Zr<sub>2</sub>HfC<sub>2</sub>N (space group P-3m1, #164) / MS2 / formation enthalpy -1.31 eV atom⁻¹
RuAsTe (space group P21/c) / PBEsol / formation enthalpy -0.44 eV atom⁻¹
YScCu2O4 (space group P-3m1) / MACE-MPA-0+D3(BJ) (machine-learned potential) / minimum optical phonon frequency ω<sub>min</sub> at the Γ point (imaginary modes negative) 35.68 1/cm
ZnAl<sub>2</sub>GeO<sub>6</sub> (space group P-3m1, #164) / BEEF-vdW / V/N 11.5 Å^3/atom
ordered BeSe<sub>0.25</sub>Te<sub>0.75</sub> (space group P-4m2, #115), P = 2 GPa / M06 / computed minimum direct energy gap 3.449 eV
AuAlSeTe (space group I212121) / r2SCAN (remark: without LO-TO splitting) / highest optical phonon frequency at Γ 351 1/cm
Ga2AlAs3 (space group Cmc21) / r2SCAN / electron effective mass 0.17 m0
GaGeO3 (space group P-31m) / SevenNet-0 (machine-learned potential) / bulk modulus 106 GPa
Ti4GaC2As (space group P-6m2) / r2SCAN / V/N 13.5 Å^3/atom
Ta<sub>2</sub>NbSi<sub>6</sub> (space group C222, #21) / PET-OMat-S (machine-learned potential) / V/N 14.7 Å^3/atom
YGeBi (space group Cmcm, #63) / PBEsol / formation enthalpy -0.65 eV atom⁻¹
ZrSiN<sub>2</sub>O (space group Cc, #9) / PET-OMAD-S (machine-learned potential) / V/N 15.3 Å^3/atom
KBaGaO3 (space group C2/m) / HSE06 / calculated density 4.168 g/cc / mean distance to the closest neighbouring atom 2.054 angstrom / lattice constant a 11.19 angstrom / unit cell dimension b 6.302 angstrom / cell length c 6.893 angstrom / β (conventional cell) 105.4 °
MgCdHgTe<sub>3</sub> (space group Imm2, #44) / PBEsol (remark: without LO-TO splitting) / highest optical phonon frequency at Γ 257 1/cm
Ag<sub>2</sub>Pb<sub>2</sub>Se<sub>3</sub> (space group C2/m, #12) / PBEsol / formation enthalpy -0.27 eV atom⁻¹
niobium(V) oxide (space group Pmmn, #59) / r2SCAN+D3(BJ) (remark: without LO-TO splitting) / highest optical phonon frequency at Γ 985 1/cm; vs experimental value: Nb2O5 (H, P2/m): highest zone-centre phonon = 995 cm⁻¹ (298 K)
rhombohedral ScCuO<sub>2</sub>, -2.4% strain applied along the [0001] axis / vdW-DF-cx / V/N 12.6 Å^3/atom; vs experimental value: unstrained ScCuO2 (R-3m): volume = 12.75 Å³/atom (diffraction)
barium orthogermanate (space group I4/mmm, #139), +2% strain applied along the [001] axis / HISS / computed bandgap energy 5.22 eV
Cd3N2 (space group P63/mmc) / MACE-MPA-0 (machine-learned potential) / C44 31.84 GPa / Poisson's ratio (Voigt–Reuss–Hill average) 0.360 / longitudinal acoustic velocity (polycrystalline average) 4.443 km/s / speed of sound (shear waves, polycrystal) 2.078 km/s / Debye temperature from elastic constants 272.0 K
CoNi<sub>2</sub> (space group I4/mmm, #139), biaxially strained by -0.5% in the (001) plane / r2SCAN / net spin moment 1.08 μB/atom
AcLuTe<sub>3</sub> (space group Cmcm, #63) / HSE06 / V/N 34.4 Å^3/atom
Ca<sub>3</sub>As<sub>2</sub>P (space group P-62m, #189), -0.75% strain applied along the [0001] axis / r2SCAN / average transverse strain 0.130 %
TaNb<sub>2</sub>C<sub>2</sub> (space group Immm, #71) / HSE06 / density of electronic states g(E) within roughly 0.2 eV on either side of the Fermi level 0.262 states/eV per atom
SnPtS<sub>3</sub>Se (space group Cm, #8), ε = +3% along [001], all other strain components zero / rVV10 (remark: without LO-TO splitting) / highest optical phonon frequency at Γ 297 1/cm